Computed values

trigonal AgLi₂HF₂ in P3̄m1, -2.25% biaxial (0001) strain at constant perpendicular cell length by PBE+D3(BJ) => energy relative to the unstrained cell 4.562 meV/atom, mean in-plane stress, positive in tension -3.476 GPa
hexagonal ZrGa in P6̄m2 by GGA-PBEsol => volume 19.2 Å³/atom [observed: ZrGa (I41/amd): volume 19.20 Å³/atom (diffraction)]
hexagonal AlSc₂P₃ in P6̄m2 by WC => theoretical band gap 0.00 eV
hexagonal BaSi₂ in P6/mmm, at 0.5 GPa by RPBE => density of states within about 0.2 eV of the Fermi level 0.650 states/eV per atom
tetragonal ScMg₂SbO₂ in I4/mmm, at 4 GPa by GGA-PBE => density of states within about 0.2 eV of the Fermi level 0.025 states/eV per atom
BiSbSe3, sheet by GGA-PBE => lowest optical phonon at the zone centre (negative if imaginary) 38.51 cm⁻¹
trigonal Nb₄TaHfN₆ in P3m1 by DFT-LDA (remark: doubtful: it includes the strain energy of another functional's geometry) => formation energy -1.58 eV/atom
hexagonal ZrLa₂N₂S₂ in P6̄m2 by HSEsol => theoretical band gap 1.08 eV